Compound & Symmetry & System & lab value & Theory & Remark & Result \\
\hline
(111)-oriented Cu3Au-type PbPd3 surface & - & - & - & r²SCAN+rVV10 & - & surface energy σ 1.42 J/m^2 \\
Rb5TeCl3 & Cmcm & - & - & r²SCAN+rVV10 & - & volume per atom 38.7 Å3/atom \\
thorium oxyselenide (ThOSe) & P4/nmm & (100) surface plane & - & PET-MAD, on structures that it relaxed and DFT didn't & on (100), nearest to Se and Th & H2O dissociation barrier from the adsorbed state, with energies and relaxed structures from a machine-learned interatomic potential 0.46 eV; ETS for H2O dissociation (relaxed and evaluated with an ML potential) -0.92 eV; co-adsorption energy of neighbouring H2O fragments from a machine-learning interatomic potential at its own optimised geometries -1.66 eV \\
CdS grown anion-first on GaAs that is strained by +2.5%, with gallium–tellurium pairs & - & - & - & r²SCAN & positive if it keeps its carrier in the second material & valence band edge offset 0.981 eV; conduction band edge discontinuity at the interface 0.0740 eV \\
arsenic oxychloride (AsOCl) & P4/nmm & - & - & r²SCAN+D4 & - & volume per atom 15.8 Å3/atom \\
C15 Ni2Ca & Fd-3m & - & band gap = 0 eV (a metal, no gap) & r2SCAN & - & theoretical bandgap energy 0.00 eV \\
BeBaS2 & P21/c & - & - & HSE06 & - & theoretical bandgap energy 3.58 eV \\
TlTeF5 & Pnma & - & - & r2SCAN & - & magnetic moment 0.00 Bohr magnetons per atom \\
Sn7BiF32 & P4/mmm & - & - & optB86b-vdW & - & magnetic moment 0.00 Bohr magnetons per atom \\
ZnTe co-doped with 10^18.62 cm⁻³ As and 10^18.5 cm⁻³ Al and grown at 1000 °C with an anion share of 0.66 & - & - & - & HSE (33% exact exchange) with PBEsol spin-orbit shift & - & acceptor ionization energy 0.0481 eV \\
InAlSb2O8 & C2/c & ion: Mn4+ & - & r²SCAN+U, scaled to measurement & - & Mn⁴⁺ ²E emission energy (r2SCAN+U) 1.79 eV \\
YLa & P-6m2 & - & - & PBE & - & volume per atom 35.1 Å3/atom \\
(001)-oriented LiNa3Si2O6 surface & P21 & - & - & r²SCAN+rVV10 & - & surface energy σ 0.58 J/m^2 \\
BiTmS3 & R-3 & - & - & r2SCAN & - & enthalpy of formation -1.38 eV per atom \\
GdHSe & P-6m2 & - & - & PBEsol & - & f-electron excitation energy to the unoccupied bands in the Hubbard-I approximation 8.9 eV \\
Ruddlesden-Popper TiEu2O4 & - & U: 5, valence: 2 & - & r²SCAN+U, with Eu²⁺ and U = 5 eV & - & top of the occupied 4f states (r2SCAN+U) 2.1 eV; r2SCAN+U energy of the lowest unoccupied 4f state 12.7 eV \\
Pd2P & P-62m & - & - & r2SCAN & - & density 9.39 g/cm3; E_compound − E_competing phases 80 meV per atom; cohesive energy Ec 4.29 eV per atom; N(EF) 0.57 per eV per atom \\
Ta4MgLiO12 & I41md & - & - & r2SCAN & - & enthalpy of formation -2.91 eV per atom \\
dicobalt phosphide (Co2P) & Fm-3m & - & Co2P (Pnma): formation enthalpy = -45 kcal/mol (298 K) & PBE & - & enthalpy of formation -0.58 eV per atom \\
Pt2KB2H & P4/mmm & - & - & r2SCAN & - & magnetic moment 0.00 Bohr magnetons per atom \\
doped Al3InP4 layer (d = 0.65 µm, N = 1·10¹⁵ cm⁻³) & - & - & - & diode avalanche simulation with ionisation coefficients from HSE06-matched PBE bands and PBE phonons & - & electrical breakdown voltage 46.3 V \\
wurtzite beryllium telluride & P63mc & - & BeTe (F-43m): band gap = 2.8 eV & HSE06 & - & theoretical bandgap energy 2.92 eV \\
Ir2Ni6Pa2P & Amm2 & - & - & r2SCAN & - & volume per atom 14.3 Å3/atom \\
Pd3Zn/Pt(111) slab strained by +0.5% and held at 240 °C & - & - & - & PBE & - & energy change of the most favourable swap with the second atomic layer -0.43 eV; E_ads,CO -1.84 eV; νM–CO (atop) 454 cm-1; C–O stretching wavenumber of CO adsorbed at a top site 2052 cm-1 \\
Ag3NbS4 & I-42m & - & - & r2SCAN & - & lowest formation energy of an AB + BA antisite defect pair 3.74 eV \\
CsBaBr3 & R3c & - & - & r²SCAN+rVV10 & - & magnetic moment 0.00 Bohr magnetons per atom \\
WSe2:Nb ([Nb] = 10^20.6 cm⁻³, growth temperature 1100 °C, anion share 0.7) & - & - & - & HSE06 defect energies with mass action & - & log10 of the p-type carrier density in 1/cm³ 20.60; chemical potential excess over saturation -0.291 eV \\
ZnBa2Sb & Fm-3m & - & - & r2SCAN & - & density 5.32 g/cm3; E_compound − E_competing phases 200 meV per atom; cohesive energy Ec 2.74 eV per atom; N(EF) 1.00 per eV per atom \\
(110)-oriented Nb5SiSb2 surface & I4/mcm & - & - & r2SCAN & - & surface energy σ 1.66 J/m^2 \\
ordered BaTe0.5Se0.5 & R-3m & - & - & the study of doping limits (r²SCAN+rVV10, against HSE06's band edges) & - & p-type pinning level E_pin − E_VBM -0.44 eV; n-type Fermi-level pinning position below the conduction band edge -1.65 eV; larger of the doping-limit offsets EC − E_lim(n) and E_lim(p) − EV -0.44 eV \\
LaRu & Pm-3m & no spin & - & PBE & - & density 8.82 g/cm3; cohesive energy Ec 5.51 eV per atom; N(EF) 0.75 per eV per atom \\
(0001)-oriented ThAuN surface & R-3m & - & - & band alignment in G0W0 (on r²SCAN's bands) & - & quasiparticle ionisation energy (IE) from G_0W_0 4.91 eV; EA (G0W0, most stable surface) 4.69 eV \\